| Compound | Space group | Case | experiment | Method | Remark | Theoretical band gap [eV] |
|---|---|---|---|---|---|---|
| lithium calcium orthosilicate (Li₂CaSiO₄) | I4̄2m | - | - | HSE06 hybrid DFT | - | 7.30 |
| SbSe2 | Cmc21 | - | - | r²SCAN+rVV10 | - | 0.45 |
| GaHg₂LiS₄ | I4̄ | - | - | TASK | - | 2.25 |
| TbMn2Ge2 | I4/mmm | - | - | r2SCAN meta-GGA | 4f levels left out | 0.00 |
| Mg2VO3 | Immm | - | - | r²SCAN+U | - | 2.56 |
| orthorhombic germanium(II) telluride | - | NSP calculation | GeTe (R3m): optical gap = 0.5 eV | r²SCAN+rVV10 | - | 0.25 |
| defect chalcopyrite CdGa2S4 | I-4 | - | band gap = 3.44 eV (298 K, direct; nature of gap disputed, absorption) | HSE06 hybrid DFT | - | 3.37 |
| Sc4SiS2 | Cmcm | - | - | r2SCAN meta-GGA | - | 0.00 |
| SrZn2N2 | P-3m1 | - | band gap = 1.6 eV (powder) | r²SCANh | - | 1.60 |
| Al₂Mg₃Se₆ | R3̄m | - | - | r2SCAN meta-GGA | - | 1.84 |
| TaPtSi | Pnma | - | - | r2SCAN meta-GGA | - | 0.00 |
| OsNbTa₂ | Fm3̄m | - | - | r2SCAN meta-GGA | - | 0.00 |